Calculations on Sr2CaPt6PdB2 in P-1, #2 with r2SCAN+SOC yield a density of states within about 0.4 eV of the Fermi level of 0.239 states/eV per atom.
Calculations on LiAlSe2 in Pna21 with HSE06 yield a computed band gap of 4.17 eV. Measurements on it find a band gap of 3.6 eV (powder, optical band gap).
Calculations on Zn2Ga2Al3(100) in C2/m, #12 (film 22.8 angstroms in thickness) with MACE-MPA-0 (machine-learned potential) yield a surface energy of 0.69 J/m2.
With PBEsol+DMFT, we obtain for ZrTi2Ir2RhIn3 in Amm2, #38 a largest lasting moment of a d shell in the paramagnet of 0.074 μB, a largest instantaneous moment of a d shell of 1.586 μB and a mass enhancement of the quasiparticles of 1.080.
Calculations on iron replacing gallium (site 3 of 4) in Ga4Al3P2As5 in R3m, #160 (1 of 12 replaced) with PBEsol (remark: doubtful: it relaxed to a cell whose proportions differ from the given one's by over 8%) yield a substitution energy of 1.93 eV.
With r2SCAN+D3(BJ), we obtain for TiBiAl2O6 in R3, #146 (remark: doubtful: the run may have ended in a false, metastable or unconverged electronic or spin state) a density of states within about 0.4 eV of the Fermi level of 0.275 states/eV per atom.
Calculations on Ba8AuIn2(001) in C2/m, #12 (film 22.7 angstroms in thickness) with r2SCAN yield a mean distance to the nearest neighbour of 3.447 Å, a distance between the film's outermost nuclei of 23.35 Å and a shortest distance between two atoms of 3.222 Å.
With PBEsol, we obtain for La3Cu2(101) in I4/mmm, #139 (film 10.7 angstroms in thickness) a density of states within about 0.2 eV of the Fermi level of 1.237 states/eV per atom.
With PBEsol, we obtain for PtPd5Ag4(110) in P4/mmm, #123 (film 3.9 angstroms in thickness) (remark: doubtful) a density of states within about 0.2 eV of the Fermi level of 1.166 states/eV per atom.
With SCAN+rVV10, we obtain for molybdenum replacing iridium (12-fold site) in Ir3Si in I4/mcm, #140 (1 of 24 replaced) a density of states within about 0.4 eV of the Fermi level of 0.514 states/eV per atom.
Calculations on Zr4Ru3PtGe4 in Pm, #6 with r2SCAN yield a density of 9.473 g/cm³, a mean distance to the nearest neighbour of 2.607 Å, a lattice constant a of 6.576 Å, a lattice constant b of 4.058 Å, a lattice constant c of 7.578 Å and a β of the conventional cell of 90.25 °.
Calculations on BaRu2O6(100) in Pbam, #55 (film 6.0 angstroms in thickness) with r2SCAN yield a work function of 4.16 eV.
Calculations on ZrPtSi in P63mc with MVS yield a density of states within about 0.2 eV of the Fermi level of 0.224 states/eV per atom.
Calculations on strontium replacing indium in rh-indium oxide (1 of 16 replaced) with mBEEF yield a net spin moment of the cell of 0.998 μB and a largest spin moment on one atom of 0.118 μB.
With HSE06, we obtain for an isolated sheet of Hf4ZrSe8Te2 a computed widest gap near the Fermi level of 0.444 eV and a computed gap between filled and empty levels of 0.444 eV.
Calculations on B substituting for Si (site 1 of 2) in MoSi7C8 in I-4m2 (1 in 14) with SevenNet-0 (machine-learned potential) yield a substitution energy of 1.55 eV.
Calculations on BaAg2GeS4(010) in I222, #23 (film 10.3 angstroms in thickness) with rSCAN yield an ionization energy of 5.53 eV.
Calculations on Cu2CdSiS3Se in Cm, #8 with PBEsol yield a bulk modulus of 81 GPa.
With LDA, we obtain for lithium replacing magnesium in MgScRh4 in F-43m, #216 (1 of 4 replaced) a density of states within about 0.4 eV of the Fermi level of 0.917 states/eV per atom.
With r2SCAN, we obtain for ZnCdSn2S2Cl4 in C2/m, #12 (remark: doubtful: it includes the strain energy of another functional's geometry) an energy of mixing from CdSnSCl2 and ZnSnSCl2 in the Cmcm structure of -2.901 meV/atom.
With MACE-MPA-0 (machine-learned potential), we obtain for Sr2AgGa in Amm2, #38 (remark: doubtful: it relaxed to a cell whose proportions differ from the given one's by over 8%) a lowest optical phonon at the zone centre (negative if imaginary) of 73.91 cm⁻¹.
Calculations on La2Y2BiSb in Imma, #74 with HSE06 yield a formation energy of -0.98 eV/atom.
Calculations on Pt2CuIn4(10-11) in R-3m, #166 (film 3.7 angstroms in thickness) with HSE06 yield a density of states within about 0.2 eV of the Fermi level of 0.471 states/eV per atom.
Calculations on LaLu3Te2SeS in Pm with PET-OMAD-S (machine-learned potential) yield a formation energy of -1.48 eV/atom.